Computed values

| compound | space group | system | observed | method | remark | result |
|---|---|---|---|---|---|---|
| Hf2N2Se | P6_3/mmc | constrained to the Hf2N2S lattice | - | HISS | - | calculated smallest direct gap 3.098 eV |
| hafnium tin zirconium nitride HfSn3Zr4N2 | Fmmm | - | - | r2SCAN | - | volume 19.5 Å³ per atom |
| Pt2SSe | P-4m2 | - | - | r2SCANh | - | calculated smallest direct gap 1.231 eV |
| intermetallic Mg3Pt2Au | P4/mmm | ε_biax = -1.5% in the (110) plane | - | r2SCAN | - | density of states within about 0.2 eV of the Fermi level 0.227 states/eV per atom; energy relative to the unstrained cell 4.385 meV/atom; mean in-plane stress, positive in tension -3.106 GPa |
| GaBNAs | P-6m2 | - | - | r2SCAN+D3(BJ) | - | volume 16.1 Å³ per atom |
| Al2AsPSe8 | C2 | - | - | rVV10 | - | density 4.074 g/cm³; mean distance to the nearest neighbour 2.354 Å; lattice constant a 7.963 Å; lattice constant b 10.02 Å; lattice constant c 8.091 Å; β of the conventional cell 91.90 ° |
| silicon tetrafluoride (SiF4) | I-43m | pressurized to 2 GPa | - | LDA | - | calculated smallest direct gap 8.369 eV |
| Mg6GeO8 | Fm-3m | -4.5% biaxial strain in the (001) plane | - | r2SCAN | without LO-TO splitting | top optical phonon 676 cm⁻¹ |
| intermetallic Ca3In2Al | Cmmm | constrained to the Ca3In2Sn lattice | - | HSE06 | - | calculated band gap 0.00 eV |
| barium strontium molybdenum oxide BaSrMo2O8 | Pm | ε_biax = +1.6% in the (100) plane | unstrained BaSrMo2O8 (alloy, I41/a): highest zone-centre phonon = 892 cm⁻¹ (FT-Raman) | PBEsol | without LO-TO splitting | top optical phonon 907 cm⁻¹ |
| intermetallic PtAgCuAl | P4_2/mmc | - | - | SevenNet-0 (machine-learned potential) | - | lowest optical phonon at the zone centre (negative if imaginary) 60.06 cm⁻¹ |
| yttrium aluminum nitride Y2AlN3 | Immm | under biaxial strain of +2.4% in the (010) plane, other dimensions fixed | - | r2SCAN+D3(BJ)-ATM | - | energy relative to the unstrained cell 19.91 meV/atom; mean in-plane stress, positive in tension 9.736 GPa |